With r²SCAN+U, we obtain for NiPdO3 (P21/c) a maximum local magnetic moment of 1.63 μB, a μ0M of 0.00 T and a FM stabilisation energy against the most favourable competing order of -4.2 meV per magnetic atom. With r²SCAN+U, we obtain for zircon-type uranium(IV) silicate a maximum local magnetic moment of 1.69 μB, a μ0M of 0.00 T and a FM stabilisation energy against the most favourable competing order of -6 meV per magnetic atom. Calculations on Rb2GdYS4 (No. 166) with DFT-r2SCAN yield a maximum local magnetic moment of 6.97 μB, a μ0M of 0.00 T and a FM stabilisation energy against the most favourable competing order of -2 meV per magnetic atom. With DFT-r2SCAN, we obtain for Sr2MgSbO6 (No. 225) (remark: the magnetic order is undecided) a maximum local magnetic moment of 0.16 μB, a μ0M of 0.09 T, an abs(P(EF)) of 91 % and a FM stabilisation energy against the most favourable competing order of 4 meV per magnetic atom. Calculations on Li2NiIr2Zn (Cm) with DFT-r2SCAN (remark: the magnetic order is undecided) yield a maximum local magnetic moment of 0.41 μB, a μ0M of 0.10 T, an abs(P(EF)) of 51 % and a FM stabilisation energy against the most favourable competing order of 1.8 meV per magnetic atom. With DFT-r2SCAN, we obtain for V2CrMnSi (No. 19) a maximum local magnetic moment of 2.73 μB, a μ0M of 0.00 T and an abs(P(EF)) of 0.00 %. Calculations on potassium chromium trifluoride (KCrF3) (No. 62) with DFT-r2SCAN yield a maximum local magnetic moment of 3.08 μB, a μ0M of 0.00 T and a FM stabilisation energy against the most favourable competing order of -5 meV per magnetic atom. As measured, KCrF3 (monoclinic perovskite (I112/m), C2/m) has an ordered moment of 3.34 μB (for Cr, 10 K, neutron powder diffraction). With DFT-r2SCAN, we obtain for gadolinium zirconate pyrochlore a maximum local magnetic moment of 6.86 μB, a μ0M of 0.00 T and a FM stabilisation energy against the most favourable competing order of -2 meV per magnetic atom. Calculations on Cr2Co4Ga7 (R-3m) with DFT-r2SCAN (remark: the magnetic order is undecided) yield a maximum local magnetic moment of 2.97 μB, a μ0M of 0.00 T, an abs(P(EF)) of 0.00 % and a FM stabilisation energy against the most favourable competing order of -2 meV per magnetic atom. Calculations on MnAl2Sb2Te (No. 156) with r²SCAN+rVV10 yield a maximum local magnetic moment of 4.33 μB, a μ0M of 0.00 T and a FM stabilisation energy against the most favourable competing order of -91 meV per magnetic atom. With r²SCAN+U, we obtain for V4Mo2O15 (No. 12) a maximum local magnetic moment of 0.22 μB, a μ0M of 0.00 T, an abs(P(EF)) of 0.00 % and a FM stabilisation energy against the most favourable competing order of -11 meV per magnetic atom. Calculations on FeNi4Cu (No. 12) with DFT-r2SCAN yield a maximum local magnetic moment of 3.09 μB, a μ0M of 0.99 T, an abs(P(EF)) of 72 % and a FM stabilisation energy against the most favourable competing order of 50 meV per magnetic atom. With r²SCAN+U, we obtain for CoSnTa2O8 (No. 63) a maximum local magnetic moment of 2.62 μB, a μ0M of 0.00 T and a FM stabilisation energy against the most favourable competing order of -7 meV per magnetic atom. Calculations on La2MnTiO6 (No. 14) with r²SCAN+U yield a maximum local magnetic moment of 4.18 μB, a μ0M of 0.00 T and a FM stabilisation energy against the most favourable competing order of -3 meV per magnetic atom. Calculations on double perovskite Sr2MgOsO6 with DFT-r2SCAN yield a maximum local magnetic moment of 0.90 μB, a μ0M of 0.19 T, an abs(P(EF)) of 100 % and a FM stabilisation energy against the most favourable competing order of 32 meV per magnetic atom. Calculations on Mg4VO5 (No. 87) with r²SCAN+U yield a maximum local magnetic moment of 2.20 μB, a μ0M of 0.00 T and a FM stabilisation energy against the most favourable competing order of -41 meV per magnetic atom. Calculations on ordered Ba0.5Ca0.5N2 (No. 12) with DFT-r2SCAN yield a maximum local magnetic moment of 0.27 μB, a μ0M of 0.00 T, an abs(P(EF)) of 0.00 % and a FM stabilisation energy against the most favourable competing order of -52 meV per magnetic atom. Calculations on V3Co2SiN (No. 227) with DFT-r2SCAN yield a maximum local magnetic moment of 1.08 μB, a μ0M of 0.49 T, an abs(P(EF)) of 35 % and a FM stabilisation energy against the most favourable competing order of 15.9 meV per magnetic atom. With DFT-r2SCAN, we obtain for lithium titanium disulfide (LiTiS2) (No. 166) (remark: the magnetic order is undecided) a maximum local magnetic moment of 0.77 μB, a μ0M of 0.18 T, an abs(P(EF)) of 69 % and a FM stabilisation energy against the most favourable competing order of 3.9 meV per magnetic atom. Calculations on MnIrAl4 (No. 47) with DFT-r2SCAN yield a maximum local magnetic moment of 2.56 μB, a μ0M of 0.00 T, an abs(P(EF)) of 0.00 % and a FM stabilisation energy against the most favourable competing order of -95 meV per magnetic atom. With r²SCAN+rVV10, we obtain for Nb2O3F3 (P-3m1) a maximum local magnetic moment of 0.16 μB, a μ0M of 0.05 T, an abs(P(EF)) of 2 % and a FM stabilisation energy against the most favourable competing order of 4 meV per magnetic atom. With DFT-r2SCAN, we obtain for scandium polonide (ScPo) (No. 225) (remark: the magnetic order is undecided) a maximum local magnetic moment of 0.27 μB, a μ0M of 0.00 T, an abs(P(EF)) of 0.00 % and a FM stabilisation energy against the most favourable competing order of -2 meV per magnetic atom. With DFT-r2SCAN, we obtain for Cu8ZnCoTa6O24 (No. 146) a maximum local magnetic moment of 2.60 μB, a μ0M of 0.00 T and a FM stabilisation energy against the most favourable competing order of -1 meV per magnetic atom. With r²SCAN+rVV10, we obtain for NiPtSe2Br2 (No. 164) (remark: the magnetic order is undecided) a maximum local magnetic moment of 1.53 μB, a μ0M of 0.17 T and a FM stabilisation energy against the most favourable competing order of 0.0 meV per magnetic atom. Calculations on MgTaCoB6 (No. 51) with DFT-r2SCAN yield a maximum local magnetic moment of 0.70 μB, a μ0M of 0.00 T, an abs(P(EF)) of 0.00 % and a FM stabilisation energy against the most favourable competing order of -13 meV per magnetic atom. Calculations on Mn5GeO12 (No. 65) with DFT-HSE06 yield a maximum local magnetic moment of 2.54 μB, a μ0M of 0.21 T and a FM stabilisation energy against the most favourable competing order of -22 meV per magnetic atom. Calculations on MnVO4 (No. 12) with r²SCAN+U yield a maximum local magnetic moment of 3.29 μB, a μ0M of 0.00 T and a FM stabilisation energy against the most favourable competing order of -2.8 meV per magnetic atom.